formula & symmetry & case & method & result & lab value \\
\hline
LiNi3AlO5 & C2/m & (151) surface & r2SCAN & surface energy 1.06 J/m2 & - \\
TlMgF3 fluoroperovskite & - & - & HSE06 & calculated least direct gap 5.37 eV; calculated band gap with spin-orbit coupling 5.02 eV & - \\
Zr5CuBi3 & P63/mcm & - & r2SCAN & formation energy -0.48 eV/atom & - \\
LaBiOS2 & P21/m & (001) surface & r2SCAN+rVV10 & surface energy 0.27 J/m2 & - \\
Ca2Mg(CO3)3 & P31c & (10-10) surface & r2SCAN & ionization energy 5.88 eV & - \\
Cs2Li2SiO4 & P-1 & - & r2SCAN & volume 16.0 Å³/atom & - \\
AgZn2GaS4 & I-42m & - & r2SCAN+rVV10 & bulk modulus 78 GPa & - \\
zinc-blende ZnSe & F-43m & - & r2SCAN+rVV10 & volume 22.4 Å³/atom & volume = 22.76 Å³/atom (diffraction) \\
D019 Mn3Ga & - & - & r2SCAN, under hydrostatic pressure & bulk modulus under hydrostatic pressure 84.3 GPa & - \\
Bi2O2(SO3) & P1 & (100) surface & r2SCAN+rVV10 & surface energy 0.60 J/m2 & - \\
ordered ZnSe0.8S0.2 & R3m & - & HSE06 & bulk modulus in HSE06 64 GPa; shear modulus in HSE06 30 GPa; Young's modulus in HSE06 78 GPa & - \\
Zr15VO32 & P1 & - & r2SCAN+U & density 5.69 g/cm³; energy above competing phases 16 meV/atom & - \\
NaSrBr3 & R-3 & - & r2SCAN & bulk modulus 19 GPa & - \\
Tb2W2C3 & C2/m & - & r2SCAN & formation energy -0.43 eV/atom & - \\
perovskite CaMoO3 & - & double counting: following, kelvin: 600 & r2SCAN+DMFT at 600 K, paramagnetic & paramagnet's gap by DMFT 0.0 eV & - \\
ZnNi4O5 & C2/m & - & r2SCAN & net magnetic moment 0.00 μB/atom & - \\